RPBE gives the InPdRhZn (110) surface (F-43m) a H adsorption energy (RPBE) of -0.26 eV.

r²SCAN predicts that O4PdTe (Cmmm) has a formation energy of -0.70 eV per atom.

r²SCAN predicts that the Heusler GaNi2Ti (111) surface (Fm-3m) (NSP calculation) has a surface formation energy of 2.17 J/m².

r²SCAN gives Ni3S8 (R-3) a ρ of 4.03 g/cm3, an energy above the lowest-energy combination of other phases of 55 meV/atom, an E_coh of 3.71 eV per atom and a D(E_F) of 0.32 per eV per atom.

r²SCAN predicts that the point defect v_Al (q = 0) in AlBW (I41/amd) (Al-rich) has a ΔE_f of 0.71 eV.

r²SCAN gives Dion–Jacobson layered perovskite CsNb3O10Sr2 a bulk elastic modulus of 97 GPa.

r²SCAN gives N6SrZr4 (P2/m) a bulk elastic modulus of 148 GPa.

r²SCAN+rVV10 predicts that Tl2Cd13Te16 (P-4m2) has a magnetization M of 0.00 μB/atom.

r²SCAN+rVV10 gives AuCs2F (Pnma) a magnetization M of 0.00 μB/atom.

r²SCANh predicts that Ag16PtUTa14O48 (R-3) has a formation energy of -2.16 eV per atom.

r²SCAN gives the MoTi (110) surface (Pm-3m) a surface formation energy of 2.22 J/m².

r²SCAN predicts that CsTiW3Si8N16 (P-6m2) has a theoretical bandgap energy of 0.00 eV.

r²SCAN gives the T-O4TaY (112) surface a surface formation energy of 1.25 J/m².

r²SCAN gives CdCu15LaO64Sr39 (C2) a formation energy of -2.29 eV per atom.

SCAN gives interstitial H in Sr2ZrGeO6 (I4/m) a change in the cell's net magnetic moment due to a single hydrogen interstitial of 1 μ_B.

r²SCAN+rVV10 gives C3TeY2 (C2/m) a ρ of 4.90 g/cm3, an energy above the lowest-energy combination of other phases of 138 meV/atom and an E_coh of 6.39 eV per atom.

r²SCAN predicts that Fe4BAs2 (I4/mcm) has a shear elastic modulus of 65 GPa and a Young's modulus E of 165 GPa.

r²SCAN+U gives MoO8W2Y (P2/c) a shear elastic modulus of 66 GPa and a Young's modulus E of 175 GPa.

r²SCAN gives CaS4Tb2 (I-42d) a ρ of 5.46 g/cm3 and an energy above the lowest-energy combination of other phases of 26 meV/atom.

r²SCAN predicts that the wurtzite CSi (11-20) surface has a surface formation energy of 2.86 J/m². Experimentally, CSi (phase not stated) has a mean surface energy of 2.8 J/m² (ceramic).

r²SCAN predicts that HfInIr2 (I4/mmm) has a bulk elastic modulus of 220 GPa.

r²SCAN gives GeHf2Sb (P63/mmc) a bulk elastic modulus of 115 GPa.

r²SCAN+rVV10 gives SnF2·H2O (Cm) a volume of 12.9 Å³ per atom.

r²SCAN+rVV10 predicts that the BaLa2Te4 (001) surface (I-42d) has a surface formation energy of 0.72 J/m².

r²SCAN gives MgNa2Se4Si (C2) a shear elastic modulus of 11 GPa and a Young's modulus E of 29 GPa.

a fit to the RPA's screening (on r²SCAN's bands) predicts that La4Pd2Te8Th (I-4) has a range-separation parameter of 1.25 Å⁻¹.

a hybrid's calculation of manganese's light (HSE06 ΔSCF on r²SCAN+U's structure, scaled to measurement) gives MgO4SiZn (Pnma) (ion: Mn2+, site: Zn) a Mn²⁺ emission energy of 1.69 eV.

r²SCAN+rVV10 predicts that AlScSiTe (P-3m1) has a formation energy of -0.66 eV per atom.

r²SCANh gives B7BrCu16In8PbSe31 (P1) a ρ of 5.81 g/cm3.

r²SCAN+U predicts that FeMnNiO24P6Sb2 (P1) has a magnetization M of 0.00 μB/atom.

r²SCANh gives Bi2Ge3O9 (P63/m) a theoretical bandgap energy of 4.56 eV.

r²SCAN+rVV10 gives the Al7Sb2Te8 (010) surface (P1) a surface formation energy of 0.43 J/m².